Calculated properties

Mn2PtGa2 (Cmmm)
functional: r²SCAN+rVV10
volume: 14 Å³/atom

Pt2CuB2 (P63/mmc, no. 194)
functional: r2SCAN
volume: 12 Å³/atom

Th2ScH6 (Immm)
functional: r²SCAN+rVV10
volume: 12 Å³/atom

V5Ge2Si (I4/mcm), no spin
functional: r2SCAN
volume: 13 Å³/atom

orthorhombic CoGeO$_3$ (cobalt metagermanate) (Fdd2, No. 43)
functional: r²SCAN+U
volume: 11 Å³/atom
lab value: CoGeO3 (C2/c): volume 11.11 Å³/atom (diffraction)

Li3NiMn4O8 (R-3m)
functional: r²SCAN+rVV10
volume: 9 Å³/atom

U3Ru2Si4 (P-62m)
functional: r2SCAN
volume: 19 Å³/atom

tetragonal lanthanum magnesium silicide (LaMgSi) (P4/nmm, No. 129)
functional: r2SCAN
volume: 24 Å³/atom

orthorhombic titanium platinum zinc antimonide (Ti$_3$Pt$_3$ZnSb$_2$) (Imm2, No. 44)
functional: r2SCAN
volume: 19 Å³/atom

tetragonal Ag$_2$MnGeS$_4$ (I$\bar{4}$, No. 82)
functional: r2SCAN
volume: 22 Å³/atom

orthorhombic KB$_3$H$_8$ (potassium octahydrotriborate) (Cmcm, No. 63)
functional: r2SCAN
volume: 10 Å³/atom
lab value: volume 10.25 Å³/atom (298 K, diffraction)

rhombohedral nickel cobalt oxide (NiCoO$_2$) (R$\bar{3}$m, No. 166)
functional: r²SCAN+U
volume: 9 Å³/atom

rhombohedral Ti$_4$VMn$_6$Co intermetallic (R$\bar{3}$m, No. 166)
functional: r2SCAN
volume: 14 Å³/atom

monoclinic terbium thulium niobium oxide (TbTm$_2$NbO$_7$) (Cm, No. 8)
functional: PBE
volume: 13 Å³/atom

rhombohedral manganese rhenium oxide (Mn$_2$ReO$_7$) (R$\bar{3}$m, No. 166)
functional: r2SCAN
volume: 12 Å³/atom

orthorhombic iridium monosilicide
functional: PBE
volume: 14 Å³/atom
lab value: volume 13.99 Å³/atom (diffraction)